Computed values

La2YIn3Se6 in #12
functional: PBEsol
volume per atom: 29 Å3/atom

Nb2Mo3 in R-3m
functional: MACE-MPA-0 (machine-learned potential)
volume per atom: 17 Å3/atom

Ti2CoCu in #99
functional: r2SCAN
volume per atom: 14 Å3/atom

ordered Mn3Si0.25Ge0.75 in #221
functional: r2SCAN
remark: doubtful: the cells may be in different spin or electronic states, so their differences needn't come from the stated change
volume per atom: 13 Å3/atom

In4GaP2As3 in #5
functional: PBEsol
volume per atom: 26 Å3/atom

Cd3AlGa2As3Se3 in #8
functional: PET-OMat-S (machine-learned potential)
volume per atom: 26 Å3/atom

Sc2PtRh7In6 in Pm
functional: PET-OMat-S (machine-learned potential)
volume per atom: 17 Å3/atom

Mn6Co5Ni in Immm
functional: SevenNet-0 (machine-learned potential)
volume per atom: 12 Å3/atom

Ti4MnRh3 in #123
functional: r²SCAN+rVV10
volume per atom: 14 Å3/atom

BaBi2B2O7 in #155
functional: HSE06
volume per atom: 14 Å3/atom

RaSr2S3 in #164
functional: HSE06
volume per atom: 30 Å3/atom

InGa4As3Sb2 in #160
functional: PBEsol
volume per atom: 26 Å3/atom

MgCoB in #129
functional: MACE-MPA-0 (machine-learned potential)
volume per atom: 12 Å3/atom

Cu3AgNb4O12 in #1
functional: SevenNet-0 (machine-learned potential)
volume per atom: 12 Å3/atom

AgNCO in #11
functional: rVV10
volume per atom: 15 Å3/atom
lab value: volume = 14.89 Å³/atom (diffraction)

AgBiSb2Te4 in #139
functional: r²SCAN+D3(BJ)-ATM
volume per atom: 30 Å3/atom